DFT results

ZnO2 (Pa-3) (+3% uniaxial strain along [111]) was studied in HSE06, where its volume equals 10 Å³ per atom.

Within SevenNet-l3i5 (machine-learned potential), Nb2Ti3Mo4 (P-3m1, No. 164) is found to have a volume of 17 Å³ per atom.

9R-barium metasilicate (ε_biax = +1.5% in the (0001) plane) was studied in r2SCAN, where its volume equals 12 Å³ per atom.

Sr2Au3AlGe4 (P-4m2, No. 115) was studied in r2SCAN, where its volume equals 21 Å³ per atom.

Pb2Al2O5 (Immm, No. 71) was studied in HSE06, where its volume equals 21 Å³ per atom.

LiLa2NbO6 (R3, No. 146) was studied in HSE06, where its volume equals 13 Å³ per atom.

Fe2PtAu3Ir2 (Pmmm, No. 47) was studied in r2SCAN, where its volume equals 15 Å³ per atom.

As measured, RbTiPO5 (Pna21) at ambient pressure has a volume of 13.91 Å³/atom (293 K, diffraction). Within PBEsol, RTP (RbTiPO5) (external pressure of 2.5 GPa) is found to have a volume of 14 Å³ per atom.

Within SevenNet-0 (machine-learned potential), Cu2SiSe4 (I-42m, No. 121) (ε_biax = +1.6% in the (110) plane) is found to have a volume of 23 Å³ per atom.

TiCr5Ga2 (P-4m2, No. 115) ([100] axis strained uniaxially by +1.5%) was studied in PBEsol, where its volume equals 12 Å³ per atom.

Within PBEsol, ZrNb3Co (R3m, No. 160) is found to have a volume of 17 Å³ per atom.

Within optPBE-vdW, FeNiAu2 (P4mm, No. 99) is found to have a volume of 15 Å³ per atom.

HfPd8 (I4/mmm, No. 139) was studied in r2SCAN, where its volume equals 15 Å³ per atom.

chalcopyrite magnesium germanium arsenide (ε_biax = -1.2% in the (100) plane) was studied in PBEsol, where its volume equals 24 Å³ per atom.

NaAu2PO4 (I-42m, No. 121) was studied in SevenNet-0 (machine-learned potential), where its volume equals 14 Å³ per atom.

Within PBEsol, Cs2Rb2TeSe (C2/c, No. 15) (Imm2 configuration) (remark: doubtful: it relaxed to a cell whose proportions differ from the given one's by over 8%) is found to have a volume of 49 Å³ per atom.

V4TiC5 (R-3m, No. 166) was studied in PBEsol, where its volume equals 9 Å³ per atom.

Within LAK, HfAlGe (Cmcm) is found to have a volume of 18 Å³ per atom.

K2ZrTaS6 (Fm-3m, No. 225) was studied in r2SCAN, where its volume equals 24 Å³ per atom.

Within vdW-DF-cx, iridium(III) iodide (R-3, No. 148) is found to have a volume of 32 Å³ per atom.

Sn3Pb3STe5 (Cm) was studied in PBEsol, where its volume equals 31 Å³ per atom.

Within PET-OMat-S (machine-learned potential), C4H14Br2CoN2O6 (P21/c, No. 14) is found to have a volume of 12 Å³ per atom.

Within PBEsol, CaIrIn2 (Cmcm, No. 63) is found to have a volume of 22 Å³ per atom.

Au4Mg3 (Immm, No. 71) was studied in HSE06, where its volume equals 18 Å³ per atom.